First-principles data

PBEsol run on Cs2AuBr7 (I4/mmm), neutral Br self-interstitial (Br_{i}), 30-atom cell (remark: doubtful: the cell, or its vacuum, may be too small for this result) finished: theoretical largest energy gap near the Fermi level = 0.640 eV
optPBE-vdW run on Sr2SnO4 (Cmce), Rh substituting for Sn, 1 in 4 (remark: doubtful) finished: theoretical largest energy gap near the Fermi level = 1.780 eV [measured: undoped Sr2SnO4 (Cmce): optical gap 4.6 eV (roughly, at an unstated temperature, by optical absorption)]
rev-vdW-DF2 run on InAl5N4As2 (R3) finished: theoretical largest energy gap near the Fermi level = 0.602 eV, theoretical highest occupied to lowest unoccupied eigenvalue gap = 0.602 eV
HSE06 run on Ag2In2STe3 (C2), P substituting for S, 1 in 4 finished: theoretical largest energy gap near the Fermi level = 0.873 eV, theoretical highest occupied to lowest unoccupied eigenvalue gap = 0.000 eV
B3PW91 run on Sc2Ga2GeO8 (C2/m), neutral antisite Sc on the Ga sublattice (Sc_{Ga}), 26-atom cell finished: theoretical largest energy gap near the Fermi level = 5.266 eV, theoretical highest occupied to lowest unoccupied eigenvalue gap = 5.266 eV
DD-r2SCANH run on CrAsTe (P213) finished: theoretical largest energy gap near the Fermi level = 0.939 eV, theoretical highest occupied to lowest unoccupied eigenvalue gap = 0.939 eV, maximum spin magnetic moment on a single atom = 3.253 Bohr magnetons
HSE06 run on BeV2O6 (C2) finished: theoretical largest energy gap near the Fermi level = 4.030 eV, theoretical highest occupied to lowest unoccupied eigenvalue gap = 4.030 eV
HSE06 run on ZrNH (F-43m) finished: theoretical largest energy gap near the Fermi level = 2.692 eV, theoretical highest occupied to lowest unoccupied eigenvalue gap = 2.692 eV
r2SCAN+D4 run on Se2F (P1), Cl incorporated on the Se sublattice (Cl_{Se}) (site 4 of 4), 12.5% Cl (remark: doubtful) finished: theoretical largest energy gap near the Fermi level = 0.258 eV
HSE06 run on Ba5Cr5O14 (P-3m1), S incorporated on the O sublattice (S_{O}) (2-fold site), 1 in 14 (remark: not the ground state; doubtful) finished: theoretical largest energy gap near the Fermi level = 1.518 eV
DD-r2SCANH+SOC run on LaAuS2 (Pbcm) finished: theoretical largest energy gap near the Fermi level = 2.194 eV, theoretical highest occupied to lowest unoccupied eigenvalue gap = 2.194 eV
HISS run on YSc4InN6 (P-3m1), P incorporated on the N sublattice (P_{N}) (next to 3 Sc and 3 Y), 1 in 18 finished: theoretical largest energy gap near the Fermi level = 1.371 eV, theoretical highest occupied to lowest unoccupied eigenvalue gap = 1.371 eV